{"formula": "Tl₃SbS₃", "sg": "R3m", "measured": "band gap = 1.48 eV (direct)", "xc": "DFT-HSE06", "calculated energy band gap [eV]": 1.02}
{"formula": "Hf₂NbMo₂C₄H", "sg": "C2/m", "xc": "DFT-PBEsol", "calculated energy band gap [eV]": 0.00}
{"formula": "As₂S₃", "sg": "Pmn2₁", "measured": "As2S3 (amorphous): bulk modulus = 13 GPa", "xc": "r2SCAN+rVV10", "bulk modulus B [GPa]": 18}
{"formula": "Cd₂TiO₄", "sg": "Fd-3m", "xc": "a hybrid's calculation of manganese's light (HSE06 ΔSCF on r2SCAN+U's structure, scaled to measurement)", "E_em(Mn²⁺) [eV]": 1.78}